First-principles data

Crystal; Space group; System; Functional; Remark; Result; measured
orthorhombic C1 Sc3 Zn1; Cmcm; -; r²SCAN; -; computed electronic band gap 0.00 eV; -
CsCrTe2; R3m; +1% biaxial strain in the (0001) plane; DD-r2SCANH; -; computed electronic band gap 0.97 eV; -
monoclinic Ag2 Cl4 Zn1; C2; -; vdW-DF2; -; computed electronic band gap 2.35 eV; -
rhombohedral Co1 F2 Hg1; R-3m; up-up-down-down spin configuration; PBEsol; -; "DOS near EF (about ±0.4 eV) 0.835 states/eV per atom; largest local spin magnetic moment μ_spin 2.476 μ_B"; -
monoclinic P1 Pd8 Zn2; C2/m; -; PET-OMat-S (machine-learned potential); -; lowest zone-center optical phonon frequency (negative if imaginary) -67.27 cm^-1; -
triclinic C4H5BrN2O; P-1; biaxially strained by -1% in the (001) plane; r2SCANh; -; computed electronic band gap 4.94 eV; -
tetragonal As4 In5 Sb1; I4/mmm; under 0.5 GPa; HSE06; -; computed electronic band gap 0.00 eV; -
Pb2Sn2HgS5; Cm; +0.5% biaxial strain in the (001) plane; HSE06; -; computed electronic band gap 1.00 eV; -
monoclinic Ca1 Sb4; P21/c; -; LDA; doubtful: it relaxed to a cell whose proportions differ from the given one's by over 8%; V/N 33.3 Å³/atom; -
L12-ordered CoPt3; -; uniaxial [001] strain of +1%, laterally clamped; PBEsol; -; "average nearest-neighbor distance 2.707 angstrom; minimum first-shell coordination distance d_min of Co 2.707 angstrom; longest Co bond length in the first coordination shell 2.721 angstrom"; -
monoclinic Co1 Cu6; C2/m; -; PBEsol; without LO-TO splitting; top zone-centre optical mode 272 cm^-1; -
rock-salt LiBr; Fm-3m; -; LDA; without LO-TO splitting; top zone-centre optical mode 198 cm^-1; LiBr (Fm-3m): highest zone-centre phonon 171 cm⁻¹ (film, 295 K, far-infrared transmission minimum)
tetragonal Np1 Te2; P4/nmm; -; HSE06; -; "DOS near EF (about ±0.2 eV) 0.182 states/eV per atom; spin polarization ratio near the Fermi energy 22.96 %; largest local spin magnetic moment μ_spin 3.848 μ_B"; -
rhombohedral Mn1 Sb4 Se8; R-3m; biaxially strained by +2.4% in the (0001) plane; SevenNet-l3i5 (machine-learned potential); -; "strain energy Es 5.882 meV atom⁻¹; direction-averaged in-plane stress σip (positive for tension) 1.429 GPa"; -
PbS; Pm-3m; at 1.5 GPa; vdW-DF3-opt1; -; mean magnitude of the group velocity on the Fermi surface 4.952 10⁵ m/s; -
HfWZr2C4; R-3m; -; PET-MAD-S 1.6 (machine-learned potential); without LO-TO splitting; top zone-centre optical mode 676 cm^-1; -